We ran DFT (r2SCAN) on PtNb [P4/nmm] and found that its volume is 16.4 Å³ per atom.
When InTlTeO$_6$ [P4$_2$nm] is calculated with r²SCAN+rVV10, the volume is 12.8 Å³ per atom.
When Hg$_3$K$_2$C$_{22}$ [Cmmm] is calculated with DFT (r2SCAN), the volume is 13.8 Å³ per atom.
We ran DFT (r2SCAN) on cuprous selenide [P$\bar{1}$] and found that its volume is 16.6 Å³ per atom. In experiments on Cu2Se (F-43m), the volume is 16.60 Å³/atom (diffraction).
When MgSi$_2$O$_5$ [Pbcn] is calculated with DFT (r2SCAN), the volume is 11.9 Å³ per atom.
When ordered GaSb$_{0.2}$As$_{0.8}$ [I$\bar{4}$] is calculated with DFT (r2SCAN), the volume is 23.9 Å³ per atom.
We ran DFT (r2SCAN) on W$_8$BaK$_7$O$_{24}$ [Pm$\bar{3}$m] and found that its volume is 12.2 Å³ per atom.
We ran r²SCAN+U+rVV10 on V$_2$MgO$_5$ [Cmcm] and found that its volume is 12.5 Å³ per atom.
When VMg$_2$O$_4$ [I4$_1$/amd] is calculated with r²SCAN+U, the volume is 10.3 Å³ per atom.
We ran r²SCAN+rVV10 on InCu$_3$Cs$_2$Te$_4$ [C2/c] and found that its volume is 29.9 Å³ per atom.
We ran DFT (r2SCAN) on CuAgAl [P2/m] and found that its volume is 14.5 Å³ per atom.
When SrNdON [P4/nmm] is calculated with DFT (r2SCAN), the volume is 17.2 Å³ per atom.
When Sn$_2$Mg$_{25}$As$_{14}$ [P1] is calculated with r²SCAN+rVV10, the volume is 23.8 Å³ per atom.
We ran DFT (r2SCAN) on La12AgIr5O36 [P-1] and found that its volume is 14.6 Å³ per atom.
We ran DFT (r2SCAN) on HfAl$_2$BaO$_6$ [C2/c] and found that its volume is 13.4 Å³ per atom.
We ran DFT (PBEsol) on CuHf [P4/nmm] and found that its volume is 16.3 Å³ per atom.